Task: estimate the r²SCAN result for Mn$_6$N (No. 162) (+1.6% biaxial strain in the (0001) plane, other dimensions held) (remark: without LO-TO splitting).
Answer: top optical phonon 640 cm⁻¹

Task: estimate the rev-vdW-DF2 result for B2 RuAl (Pm-3m).
Answer: volume 13 Å³ per atom
Experiment gives it a volume of 13.39 Å³/atom (diffraction).

Q: What does r²SCAN give for Al$_5$GaSb$_6$ (No. 21) (remark: without LO-TO splitting)?
A: The top optical phonon is 340 cm⁻¹.

Task: estimate the r²SCAN result for zinc metatitanate (No. 2) (+1% biaxial strain in the (001) plane).
Answer: energy relative to the unstrained cell 1.122 meV/atom and mean in-plane stress, positive in tension 1.264 GPa

Task: estimate the r²SCAN result for Zn$_2$Y (No. 189).
Answer: resistivity from phonons at 300 K (in the basal plane) 74.56 μΩ cm, resistivity from phonons at 300 K (along c) 60.24 μΩ cm, electron-phonon coupling constant λ 0.926 and electrons' mean free path at 300 K 2.449 nm

Q: What does HSE give for Al$_3$CuNiPdY$_3$ (No. 174) (remark: doubtful: it includes the strain energy of another functional's geometry)?
A: The energy of formation is -0.7 eV per atom.

Q: What does r²SCAN give for Al$_2$GaN$_3$ (No. 44) (at 12 GPa)?
A: The lowest optical phonon at the zone centre (negative if imaginary) is 225.4 cm⁻¹, the mean lattice thermal conductivity at 300 K is 152.0 W/(m K) and the mean lattice thermal conductivity at 300 K with a single isotope of each element is 161.7 W/(m K).

Q: What does r²SCAN give for Al$_2$SSe$_2$ (No. 109)?
A: The energy of formation is -1.1 eV per atom.